First-principles data

At the PBEsol level, WIr3Co2 (C2/m) (-0.75% uniaxial strain along [001]) shows an a of 8.715 angstrom, a b-axis lattice constant of 2.684 angstrom, a unit-cell edge length c of 7.418 angstrom, a calculated density of 18.45 g cm⁻³, a mean NN distance of 2.608 angstrom and a shortest center-to-vertex distance in the Ir coordination polyhedron of 2.592 angstrom.

At the r²SCAN level, Ba3FeSn2O9 (P-3m1) (-0.8% uniaxial strain along [11-20]) shows an a of 5.764 angstrom, a unit-cell edge length c of 7.078 angstrom, a calculated density of 6.965 g cm⁻³, a mean NN distance of 2.169 angstrom, a shortest center-to-vertex distance in the Fe coordination polyhedron of 1.953 angstrom and a d_max from Fe to its first coordination shell of 2.009 angstrom.

At the PBEsol level, SnFe7 (#139) shows an a of 4.023 angstrom, a unit-cell edge length c of 11.90 angstrom, a calculated density of 8.788 g cm⁻³ and a mean NN distance of 2.465 angstrom.

Measurements on GaMnCo2 (Fm-3m) find a = 5.767 Å. At the PBEsol level, L21 GaMnCo2 shows an a of 5.633 angstrom, a calculated density of 9.013 g cm⁻³, a mean NN distance of 2.439 angstrom, a shortest center-to-vertex distance in the Ga coordination polyhedron of 2.439 angstrom and a d_max from Ga to its first coordination shell of 2.439 angstrom.

At the HSE06 level, CdPb4Se5 (I4/mmm) shows an a of 4.333 angstrom, a unit-cell edge length c of 30.24 angstrom, a calculated density of 7.815 g cm⁻³ and a mean NN distance of 2.878 angstrom.

According to r²SCAN, Ga2GeN (#194) (external pressure of 12 GPa) has an a of 3.069 angstrom, a unit-cell edge length c of 12.43 angstrom, a calculated density of 7.404 g cm⁻³, a mean NN distance of 2.253 angstrom, a shortest center-to-vertex distance in the N coordination polyhedron of 2.134 angstrom and a d_max from N to its first coordination shell of 2.134 angstrom.

At the r²SCAN level, AgI3 (#166) shows an a of 4.512 angstrom, a unit-cell edge length c of 27.05 angstrom, a calculated density of 5.103 g cm⁻³, a mean NN distance of 2.966 angstrom, a shortest center-to-vertex distance in the I coordination polyhedron of 2.942 angstrom and a d_max from I to its first coordination shell of 3.040 angstrom.

According to r2SCAN+D3(BJ), Hf2TaS5Te (P3m1) (-0.8% biaxial strain in the (0001) plane) has an a of 3.550 angstrom, a unit-cell edge length c of 18.29 angstrom, a calculated density of 6.871 g cm⁻³, a mean NN distance of 2.545 angstrom, a shortest center-to-vertex distance in the S coordination polyhedron of 2.486 angstrom and a d_max from S to its first coordination shell of 2.525 angstrom.

At the r²SCAN level, Ta5ZrB6 (#12) ((001) biaxial strain, ε = -1%) shows an a of 10.77 angstrom, a b-axis lattice constant of 3.242 angstrom, a unit-cell edge length c of 9.276 angstrom, a calculated density of 11.97 g cm⁻³, a mean NN distance of 2.284 angstrom and a shortest center-to-vertex distance in the Ta coordination polyhedron of 2.268 angstrom.

According to r²SCAN, FeLa2O4 (#139) has an a of 3.849 angstrom, a unit-cell edge length c of 12.89 angstrom, a calculated density of 6.916 g cm⁻³ and a mean NN distance of 2.147 angstrom.

According to PBEsol, Zn4STe3 (R3m) has an a of 4.177 angstrom, a unit-cell edge length c of 40.84 angstrom, a calculated density of 5.461 g cm⁻³ and a mean NN distance of 2.510 angstrom.

At the HSE06 level, BiInCsH (#156) ((0001) biaxial strain, ε = -2%) shows an a of 4.690 angstrom, a unit-cell edge length c of 6.939 angstrom, a calculated density of 5.750 g cm⁻³, a mean NN distance of 2.372 angstrom, a shortest center-to-vertex distance in the H coordination polyhedron of 1.828 angstrom and a d_max from H to its first coordination shell of 1.828 angstrom.

According to HSE06, In2Ga3AlAs6 (C222) has an a of 5.808 angstrom, a b-axis lattice constant of 17.43 angstrom, a unit-cell edge length c of 5.831 angstrom, a calculated density of 5.150 g cm⁻³, a mean NN distance of 2.493 angstrom and a shortest center-to-vertex distance in the Al coordination polyhedron of 2.466 angstrom.

According to rVV10, C18H10F2N2O4 (#14) (external pressure of 2 GPa) has an a of 11.94 angstrom, a unit-cell edge length c of 17.43 angstrom, a calculated density of 1.832 g cm⁻³, a mean NN distance of 1.185 angstrom and a ΔV/V of -7.807 %.

In the lab, unstrained AuTi (TiCu type (B11), P4/nmm) shows a = 3.33 Å (room-temperature phase). At the r²SCAN level, B11 AuTi (#129) ((110) biaxial strain, ε = +1.5%) shows an a of 3.336 angstrom, a unit-cell edge length c of 6.182 angstrom, a calculated density of 11.82 g cm⁻³, a mean NN distance of 2.710 angstrom, a shortest center-to-vertex distance in the Ti coordination polyhedron of 2.710 angstrom and a d_max from Ti to its first coordination shell of 3.336 angstrom.

According to r2SCAN+D3(BJ), W2ReS4Se2 (Cm) (at 4 GPa) has an a of 12.24 angstrom, a b-axis lattice constant of 3.172 angstrom, a unit-cell edge length c of 9.486 angstrom, a calculated density of 8.858 g cm⁻³, a mean NN distance of 2.412 angstrom and a shortest center-to-vertex distance in the S coordination polyhedron of 2.372 angstrom.